DFT results

Compound  Symmetry  Functional  Cell volume per atom [Å³ per atom]  experiment
rock-salt RbBr  #225  r2SCAN meta-GGA  41.5  volume = 40.65 Å³/atom (diffraction)
MgRh2P  Pnma  r2SCAN meta-GGA  14.3  -
hexagonal Ba3CrS5  #193  r2SCAN meta-GGA  25.0  -
YB2C2  P4/mbm  r2SCAN meta-GGA  10.2  -
PbZrO4  I41/a  r2SCAN meta-GGA  12.2  -
tetragonal ZrAl2Ge  #139  r2SCAN meta-GGA  17.3  -
orthorhombic Nd2LuOs2  #71  r2SCAN meta-GGA  24.3  -
Mg3PN  Pm-3m  r2SCAN+rVV10  14.2  -
tetragonal Cd2MnTe3  #119  r2SCAN+rVV10  33.3  -
cubic Mg3FeO4  #221  r2SCAN+U  9.6  -
Ni2In-type MnNiGe  -  r2SCAN meta-GGA  13.1  -
tetragonal KIF4  #140  r2SCAN meta-GGA  19.0  -
rhombohedral ScNbN2  #166  r2SCAN meta-GGA  10.9  -
tetragonal MoO3  #129  r2SCAN+U  14.2  MoO3 (Pnma): volume = 12.69 Å³/atom (diffraction)
cubic Y12Co6Ge  #204  r2SCAN meta-GGA  23.7  -
orthorhombic Y2GaGe2  #71  r2SCAN meta-GGA  21.5  -